With DFT (r2SCAN), we obtain for Pd8As2P [C2/m] a cell volume per atom of 15.1 Å3/atom.
Calculations on TlCuTiTe3 [P2_1/m] with DFT-PBEsol yield a cell volume per atom of 26.0 Å3/atom.
Calculations on Be3ZnTe4 [P-43m] with DFT-PBEsol yield a cell volume per atom of 23.5 Å3/atom.
Calculations on In2NbVO8 [Amm2] with PET-MAD-S 1.6+D3(BJ) (machine-learned potential) yield a cell volume per atom of 14.0 Å3/atom.
Calculations on Ta2AlC MAX phase [P63/mmc] with PET-OMat-S (machine-learned potential) yield a cell volume per atom of 14.5 Å3/atom.
With DFT-PBEsol, we obtain for NbGaF6 [Fm-3m] a cell volume per atom of 22.6 Å3/atom.
Calculations on SrAg2GeS4 [I222] with hybrid DFT (HSE06) yield a cell volume per atom of 22.8 Å3/atom.
Calculations on In7Ag [P-6m2] with hybrid DFT (HSE06) yield a cell volume per atom of 25.6 Å3/atom.
Calculations on Zr5IrGa2 [I4/mmm] with DFT-PBEsol yield a cell volume per atom of 18.6 Å3/atom.
Calculations on Ti2CoPd [Cmmm] with DFT-PBEsol yield a cell volume per atom of 13.8 Å3/atom.
Calculations on BaAgAlGe2 [I-4m2] with DFT (r2SCAN) yield a cell volume per atom of 22.6 Å3/atom.
Calculations on Pd6NiSn [P4/mmm] with DFT (r2SCAN) yield a cell volume per atom of 15.0 Å3/atom.
With MACE-MPA-0 (machine-learned potential), we obtain for BaCoO2 [P3_121] a cell volume per atom of 17.4 Å3/atom. Measurements on BaCoO2 (P3121) find a volume of 16.62 Å³/atom (diffraction).
With hybrid DFT (HSE06), we obtain for HfZr2Au2NiAl3 [Amm2] a cell volume per atom of 17.5 Å3/atom.
With PET-MAD-S 1.6 (machine-learned potential), we obtain for MoRu7 [P-6m2] a cell volume per atom of 13.8 Å3/atom.
Calculations on CsCu2Cl2I [P2_1/m] with DFT (r2SCAN) yield a cell volume per atom of 29.0 Å3/atom.
With hybrid DFT (HSE06), we obtain for Cu2AgIn2Sn [P-4m2] a cell volume per atom of 20.4 Å3/atom.
Calculations on BaLa4Mg [P4/mmm] with DFT-PBEsol yield a cell volume per atom of 35.4 Å3/atom.
With r2SCAN+rVV10, we obtain for RhCo [I41/amd] a cell volume per atom of 12.6 Å3/atom.
Calculations on Zr3NbFe4P4 [Pm] with hybrid DFT (HSE06) yield a cell volume per atom of 13.3 Å3/atom.
Calculations on Mg4NiCu2 [R-3m] with DFT-PBEsol yield a cell volume per atom of 16.4 Å3/atom.
Calculations on 3R-calcium digermanide with DFT-PBEsol yield a cell volume per atom of 23.5 Å3/atom.
With hybrid DFT (HSE06), we obtain for SnPb5SeTe2S3 [Pm] a cell volume per atom of 30.9 Å3/atom.
With MEAM (force field), we obtain for Mn4CoNi3 [Fmm2] (remark: not the ground state) a cell volume per atom of 11.7 Å3/atom.